| formula | symmetry | system | theory | E_form [eV atom⁻¹] | measured |
|---|---|---|---|---|---|
| N1 Zr2 | Pn-3m | no spin | r²SCAN | -0.8 | - |
| Bi1 Nb3 O9 | P21/m | - | HSE | -2.4 | - |
| Ag2HgGeTe2S2 | C2 | - | r²SCAN | -0.2 | - |
| Ga15 In1 O32 Zn8 | R-3m | - | r2SCANh | -2.0 | - |
| Al1 Se3 Si1 | P-31m | - | r2SCAN+rVV10 | -0.7 | - |
| Zr4VO8 | C2 | - | r2SCAN+U+rVV10 | -3.1 | - |
| Zr2Hg3In3 | P4mm | - | r2SCAN+rVV10 | -0.3 | - |
| CaGeO3 wollastonite | P-1 | - | r²SCAN | -2.5 | formation enthalpy = -1280 kJ/mol, or -2.66 eV/atom (298 K, thermochemical tables) |
| Ba1 O2 Pd1 | Cmcm | - | r²SCAN | -1.8 | - |
| Ag3PS4 (silver tetrathiophosphate) | Pmn21 | - | r2SCAN+rVV10 | -0.3 | - |
| Mg3TeSe2 | Cc | - | r²SCAN | -1.3 | - |
| Be3 Ni1 | I4/mmm | - | r²SCAN | -0.3 | - |
| S1 Se3 Ti3 | Cm | - | r2SCAN+rVV10 | -1.4 | - |
| cubic BaNbO3 | - | - | r²SCAN | -3.1 | - |
| PbZn15Ge16O48 | R3 | - | r2SCANh | -1.7 | - |
| ScCrO3 (scandium chromite) | R-3 | - | r²SCAN | -3.1 | - |